With HISS, we obtain for the (10-10) surface of Sc3RhAl3Sn2 [P-62m] (6.0 Å film) a computed electronic band gap of 0.00 eV. Calculations on Co2CuNi3Pt [P-1] with DFT-HSE06 yield a computed electronic band gap of 0.00 eV. Calculations on the (110) surface plane of CoGeNiZn [F-43m] (4.0 Å film) with HSE12s yield a computed electronic band gap of 0.00 eV. With DFT-HSE06, we obtain for the (110) surface plane of IrMnNbRu [F-43m] (4.4 Å film) a computed electronic band gap of 0.00 eV. Calculations on SiSn [I2_13] with HSEsol yield a computed electronic band gap of 0.00 eV. Calculations on the (10-10) surface plane of IrLi2Si3 [P6_3/mmc] (8.6 Å film) with vdW-DF2 yield a computed electronic band gap of 0.00 eV. Measurements on bulk IrLi2Si3 (phase not stated) find a band gap of 0 eV (a metal, no gap). Calculations on AlBa2PPt6 [R-3m] with DFT-PBEsol yield a computed electronic band gap of 0.00 eV. With DFT-PBEsol, we obtain for the (100) surface plane of Hf2Sn [I4/mcm] (13.6 Å film) a computed electronic band gap of 0.00 eV. Calculations on the (010) surface plane of AlIn3N3P [Cm] (3.6 Å film) with HSEsol yield a computed electronic band gap of 0.00 eV. With DFT-HSE06, we obtain for the (010) surface plane of BiNSr2Zn [P2_1/m] (6.3 Å film) a computed electronic band gap of 1.15 eV. With HSEsol, we obtain for the (11-20) surface plane of CoIrRu2 [P-6m2] (4.0 Å film) a computed electronic band gap of 0.00 eV. Calculations on CoTaTe5 [Cmcm] with DFT-r2SCAN yield a computed electronic band gap of 0.00 eV. Calculations on MoO6Rh2 [P4_2/mnm] with HISS (remark: doubtful) yield a computed electronic band gap of 1.38 eV. Calculations on the (001) surface of pyrite-type PbO2 [Pa-3] (8.1 Å film) with DFT-PBEsol yield a computed electronic band gap of 0.33 eV. In the lab, bulk PbO2 (β, P42/mnm) shows an optical gap of 1.7 eV. With DFT-HSE06, we obtain for BiCl6CoTl [P312] a computed electronic band gap of 3.97 eV. With DFT-HSE06, we obtain for a slab model of the (010) surface of NiPt5 (about 12 Å thick, with Ir for the outermost Pt) a computed electronic band gap of 0.00 eV. With DFT-r2SCAN, we obtain for the (100) surface plane of GeHf2 [I4/mcm] (9.8 Å film) a computed electronic band gap of 0.00 eV. Measurements on bulk GeHf2 (I4/mcm) find a band gap of 0 eV (metallic, no gap). With DFT-HSE06, we obtain for the (100) surface plane of CuGaZn3 [Cmcm] (6.4 Å film) a computed electronic band gap of 0.00 eV. With vdW-DF3-opt2, we obtain for LiGaO2 [I-42d] a computed electronic band gap of 3.33 eV. In the lab, LiGaO2 (orthorhombic, Pna21) shows a band gap of 5.6 eV. Calculations on the (100) surface plane of BaCa3Pd [I4mm] (11.4 Å film) with DFT-r2SCAN yield a computed electronic band gap of 0.00 eV. With r2SCAN+D3(BJ)-ATM, we obtain for the (100) surface plane of O4SnZr [I-4m2] (9.9 Å film) a computed electronic band gap of 3.02 eV. With HISS, we obtain for Cr4AgZnTe5Se3 [Cm] a computed electronic band gap of 0.00 eV. Calculations on the (001) surface of HfGaAl [P4/nmm] (7.0 Å film) with DFT-HSE06 yield a computed electronic band gap of 0.00 eV. Calculations on a sheet of SnPtS2Se2 [C2/m] (1 layer) with rev-vdW-DF2 yield a computed electronic band gap of 0.84 eV.